Calculated properties

In$_{2}$SbP (P-4m2, No. 115) by PBEsol => volume 29.8 Å³ per atom
Mg$_{4}$Zn$_{4}$S$_{5}$Se$_{3}$ (P3m1, No. 156) by PET-MAD-S 1.6 (machine-learned potential) => volume 22.3 Å³ per atom
zincblende indium antimonide by r2SCAN => volume 35.2 Å³ per atom [measured: volume 34.12 Å³/atom (diffraction)]
MgTe (magnesium telluride) (R3m, No. 160) by PBEsol => volume 33.4 Å³ per atom [measured: MgTe (P63mc): volume 32.42 Å³/atom (diffraction)]
RuPdInGa (Pmmm, No. 47) by BEEF-vdW => volume 16.2 Å³ per atom
BiSb$_{3}$Te$_{6}$ (R3m, No. 160) by rVV10 => volume 34.6 Å³ per atom
Mg$_{3}$SnO (Pm-3m, No. 221) by HSE06 => volume 16.4 Å³ per atom
NaLiMgTe$_{2}$ (I-4m2, No. 119) by PBEsol => volume 28.1 Å³ per atom